Compound, Space group, Method, Result, lab value
trigonal ordered Sn0.75Ge0.25Se2, #164, G0W0 with spin-orbit coupling, calculated band gap 1.00 eV, -
tetragonal Be2O4Si, #122, HSE06, calculated direct band gap 8.12 eV, "Be2O4Si (R-3): band gap 8.5 eV (single crystal, 300 K, estimate from VUV reflection and luminescence excitation spectra)"